First-principles data

Cd₃SeTe₂ in C2, under biaxial strain of +3% in the (001) plane / bond-order (force field) (remark: doubtful: it relaxed to a cell whose proportions differ from the given one's by over 8%) / volume 29.3 Å³/atom
Ca₃Mn₂O₇ in Cmcm, under biaxial strain of -2.4% in the (001) plane / MACE-MPA-0 (machine-learned potential) / volume 11.3 Å³/atom; vs experimental value: unstrained Ca3Mn2O7 (Cmcm): volume 11.21 Å³/atom (diffraction)
FeHg₃Al₉Si₅ in P-62m / PBE / volume 17.9 Å³/atom
inverse spinel MgGa₂O₄ in Imma, -2.4% uniaxial strain parallel to [010] / GFN1-xTB (tight binding) / volume 10.5 Å³/atom
Ti₃C₂Si MAX phase / PBEsol / volume 11.7 Å³/atom; vs experimental value: volume 11.89 Å³/atom (diffraction)
Fe₂CoPtNi₄ in Pmmm / EAM (force field) / volume 11.3 Å³/atom
Zn₂Cr₃SbO₈ in C2/m / PBE+U / volume 11.9 Å³/atom
NaAlSi in P4/nmm, under biaxial strain of -0.5% in the (110) plane / PBE / volume 20.8 Å³/atom; vs experimental value: unstrained NaAlSi (P4/nmm): volume 21.03 Å³/atom (diffraction)
CaGa2Se4 in I-4 / PET-OMAD-S (machine-learned potential) / volume 25.4 Å³/atom; vs experimental value: CaGa2Se4 (Fddd): volume 25.00 Å³/atom (diffraction)
MnTe in I-4m2 / r2SCAN / volume 31.3 Å³/atom; vs experimental value: MnTe (P63/mmc): volume 25.08 Å³/atom (diffraction)
NbW3S7Se in Pm / GFN1-xTB (tight binding) / volume 17.0 Å³/atom
CrFeZn₂ in P4/mmm / PBEsol (remark: not the ground state) / volume 12.8 Å³/atom